Computed values

crystal, space group, system, functional, computed bandgap energy [eV], lab value
ordered Zr0.5Ti0.5O2, "P21/m, no. 11", pressure: 10 GPa, GGA-PBEsol, 2.92, "Zr0.5Ti0.5O2 (alloy, Pbcn) at ambient pressure: band gap 3.65 eV (diffuse reflectance at room temperature)"
YAl3Sb4, Pmm2, -, r²SCAN, 0.00, -